Computed values

In experiments on CsLuO2 (phase not stated), the density is 7.8 g/cm³. r2SCAN+rVV10 gives CsLuO$_2$ [P$\bar{3}$m1, No. 164] a ρ of 8.04 g cm⁻³, an energy relative to competing phases of 62 meV per atom and a cohesive energy per atom of 5.65 eV per atom.
the Bethe-Salpeter equation (on r2SCAN's bands, from HSE06's gap) predicts that Fr$_3$Bi$_2$Cl$_9$ [R3m, No. 160] (gap: HSE06) has a first optically allowed excitonic transition energy (using the HSE06 bandgap) of 3.69 eV.
HSE06 predicts that LiBe(SO$_4$)F [C2, No. 5] has a magnetic moment per atom of 0.00 μ_B/atom.
Experiment gives CoO (Fm-3m) a volume of 9.65 Å³/atom (diffraction). r2SCAN+U predicts that CoO [P4$_2$/mmc, No. 131] has a V/N of 11.9 Å3/atom.
r²SCAN gives Ta4VGeC4 [P3m1] (no spin) a ρ of 12.55 g cm⁻³, a cohesive energy per atom of 7.69 eV per atom and a density of states at the Fermi energy of 0.40 per eV per atom.
PBE gives Gd6AlSb2 [P-62m] a ρ of 7.65 g cm⁻³, an energy relative to competing phases of -26 meV per atom, a cohesive energy per atom of 4.13 eV per atom and a density of states at the Fermi energy of 1.10 per eV per atom.
HSE06 gives In$_2$TeS [Pm, No. 6] a computed direct band gap of 1.24 eV.
r2SCAN+D4 gives WBI$_2$Cl$_4$ [Pmm2, No. 25] an E$_f$ of -0.76 eV per atom.
r²SCAN predicts that Ba2Mn3CoAs4 [Ibam] has a computed electronic band gap of 0.00 eV.
PBE predicts that CsNdTe$_2$ [P6$_3$/mmc, No. 194] has an E$_f$ of -1.42 eV per atom.
Experimentally, NaFeO2 (Pna21) has a Néel temperature of 723 K (β, orthorhombic). PBE force theorem, Monte Carlo predicts that NaFeO$_2$ [Pna2$_1$, No. 33] (transition: Néel) has a Néel temperature from the magnetic force theorem of 1536 K.
r²SCAN predicts that Mn$_3$Rh$_4$Sb [I4/mmm, No. 139] has a magnetic moment per atom of 1.76 μ_B/atom.
r²SCAN predicts that clinopyroxene CaMgSi$_2$O$_6$ has an ion-clamped dielectric constant (r²SCAN) of 2.85.
r²SCAN predicts that CaBeF4 [I41/amd] has a ρ of 2.89 g cm⁻³, an energy relative to competing phases of -32 meV per atom and a cohesive energy per atom of 5.47 eV per atom.
r²SCAN gives KCuZrTe$_3$ [Cmcm, No. 63] an E$_f$ of -0.96 eV per atom.
r²SCAN predicts that Li$_2$BC [P3m1, No. 156] has a B$_0$ of 88 GPa.
Experimentally, KGdPdO3 (C2/m) has a volume of 15.04 Å³/atom (294 K, diffraction). r²SCAN predicts that KGdPdO3 [C2/m] has a V/N of 15.1 Å3/atom.
r²SCAN gives YPtGe [P6$_3$/mmc, No. 194] a V/N of 19.9 Å3/atom.
DD-RSH-CAM with spin-orbit coupling predicts that Sr$_3$SnSe$_4$ [Fmm2, No. 42] has a computed electronic band gap of 1.91 eV.
HSEsol predicts that BaCu$_2$In$_2$Se$_5$ [P222$_1$, No. 17] has a computed direct band gap of 1.25 eV, a ρ of 5.88 g cm⁻³ and an energy relative to competing phases of 43 meV per atom.
r2SCAN+rVV10 predicts that Ag$_2$AuPS$_4$ [C2, No. 5] has a V/N of 21.3 Å3/atom.
r2SCAN+D4 gives S$_8$O [Cmc2$_1$, No. 36] an E$_f$ of -0.12 eV per atom.
r2SCAN+rVV10 gives CsV$_3$Te$_3$ [P$\bar{1}$, No. 2] a ρ of 5.49 g cm⁻³ and a cohesive energy per atom of 4.03 eV per atom.
LDA against the same mixture gives Li$_5$MnN$_4$ [Pmmn, No. 59] (compare: mixture) a formation energy with respect to competing phases (LDA) of -58 meV per atom.